Computed values

Within r²SCAN+rVV10, In substituting for Ge in MnCo2Ge (Fm-3m) (1 in 8) is found to have a mean density of states in a window of roughly ±0.4 eV centred on E$_{F}$ of 0.423 states/eV per atom, a spin polarization ratio near the Fermi energy of 47.64 %, a net spin magnetisation per cell of 39.43 μ_B and a largest atomic spin magnetic moment of 3.267 μ_B.

Within LDA+U, a barium atom occupying a strontium lattice site in Ruddlesden-Popper distrontium titanate (substituted fraction x = 1/10) is found to have a computed maximum gap around the Fermi energy of 2.238 eV and a computed HOMO-LUMO energy gap ΔE$_{HL}$ of 2.238 eV. When undoped Sr2TiO4 (I4/mmm) is measured, the band gap is 3.52 eV (powder, 295 K, diffuse reflectance).

Within DFT-r2SCAN, the (100) surface of BaSr2Zn4 (Immm) (4.4 Å film) is found to have a mean NN distance of 2.889 Å, a height difference between the highest and lowest nuclei in the film of 4.017 Å and a closest atom–atom distance of 2.598 Å.

Within DFT (LDA), a (010) film of Ce2Ru2Al (about 10 Å thick, with Lu for the outermost Ce) (remark: doubtful: the cells may differ in a second way, such as a distortion that only some of them made, so their differences needn't come from the stated change) is found to have an electron work function of 3.28 eV.